First-principles data

HSE06 run on ordered TlBr0.5Cl0.5 [No. 38] finished: theoretical minimum direct band gap = 2.80 eV
HSE06 run on Cs3Sb7 [P21/m] finished: theoretical minimum direct band gap = 1.37 eV
r²SCAN run on KMgAlH6 [No. 139] finished: theoretical minimum direct band gap = 2.32 eV
HSE06 run on MoRe2Se4 [No. 2] finished: theoretical minimum direct band gap = 1.94 eV
HSE06 run on KInSn2 [No. 19] finished: theoretical minimum direct band gap = 0.83 eV, theoretical band gap with SOC = 0.53 eV
r²SCAN+rVV10 run on NaH6TeO6F [R3] finished: theoretical minimum direct band gap = 4.86 eV
r²SCAN run on LaOsTcO6 [No. 149] finished: theoretical minimum direct band gap = 1.37 eV
r²SCAN run on K2FeZrSe4 [No. 10] finished: theoretical minimum direct band gap = 0.30 eV
r²SCAN+rVV10 run on KFeTe2 [No. 122] finished: theoretical minimum direct band gap = 0.72 eV
PBEsol run on LiHgMoO4 [P-1] finished: theoretical minimum direct band gap = 2.50 eV
HSE06 run on TlCu3Se2 [No. 12] finished: theoretical minimum direct band gap = 0.93 eV
r²SCAN+rVV10 run on GaTaO4 [No. 30] finished: theoretical minimum direct band gap = 4.21 eV
HSE06 run on SrCuSF [P4/nmm] finished: theoretical minimum direct band gap = 2.88 eV; vs experiment: band gap = 3.1 eV
r²SCANh run on Li3NbS4 [No. 121] finished: theoretical minimum direct band gap = 3.59 eV, mass density = 2.32 g/cc, energy relative to competing phases = 18 meV/atom; vs experiment: Li3NbS4 (rock salt): density = 2.92 g/cm³ (powder, mechanochemically prepared, may contain amorphous phase, gas pycnometry)
r²SCAN run on YMgFe2S4 [No. 46] finished: theoretical minimum direct band gap = 0.53 eV
HSE06 run on VOICl6 [No. 2] finished: theoretical minimum direct band gap = 2.53 eV